Computed values

| Formula | Symmetry | System | Theory | Remark | Result | measured |
|---|---|---|---|---|---|---|
| monoclinic TlAl7Cr7SnSb8O48 | C2 | - | r2SCAN+U | the magnetic order is undecided | magnetic moment 0.19 μ_B/atom | - |
| monoclinic ordered Zr0.5Ti0.5O2 | P2/c | - | r2SCAN | - | volume per atom 10.6 Å3/atom | - |
| tetragonal Pb2CdS2F2(112) surface | P42/nmc | - | r2SCAN | - | VBM depth below vacuum 5.42 eV | - |
| Ca3V2H4Si2O8 | I41/acd | - | r2SCAN | - | formation enthalpy -2.33 eV atom⁻¹ | - |
| AgMg2InS4 | I-42m | - | r2SCAN+rVV10 | - | bulk modulus 61 GPa | - |
| Ni12Zn9Sn2Ge | Cm | - | r2SCAN | - | elastic shear modulus 46 GPa; elastic modulus 127 GPa | - |
| triclinic SrW2O7 | P-1 | - | r2SCAN | - | volume per atom 14.1 Å3/atom | - |
| orthorhombic K2CuAs | Cmcm | - | HSE06 | - | theoretical direct gap Eg^dir 1.92 eV; mass density 3.16 g/cm^3; signed distance to the hull of all other phases (positive above) -25 meV/atom | - |
| antiperovskite Ca3PbO | Pm-3m | - | r2SCAN | - | volume per atom 22.6 Å3/atom | volume 22.77 Å³/atom (diffraction) |
| rhombohedral La7YZr6N14(3-1-24) surface | R-3 | - | r2SCAN | - | γ_surf 0.99 J/m² | - |
| cubic Ni3Ga3Si4 | Im-3m | - | r2SCAN | - | volume per atom 13.5 Å3/atom | - |
| Mn4VN5 | P4/nmm | - | r2SCAN | - | mass density 6.20 g/cm^3; signed distance to the hull of all other phases (positive above) 35 meV/atom; E_coh 4.86 eV atom⁻¹; N(EF) 0.35 per eV per atom | - |
| monoclinic Cd2Zn2(SH)S3Br | P21/m | - | G₀W₀@r2SCAN, before the exciton | - | theoretical G₀W₀ quasiparticle gap (excitonic effects neglected) 3.34 eV | - |
| LiIn7Ge7O24(SO4) | P1 | no spin | r2SCAN | - | mass density 5.32 g/cm^3; E_coh 4.67 eV atom⁻¹ | - |
| orthorhombic Nb2AuN(010) surface | Cmcm | - | PBEsol | - | γ_surf 1.92 J/m² | - |
| triclinic Rb4Mg2S5 | P1 | - | HSE06 | - | theoretical band gap 3.58 eV | - |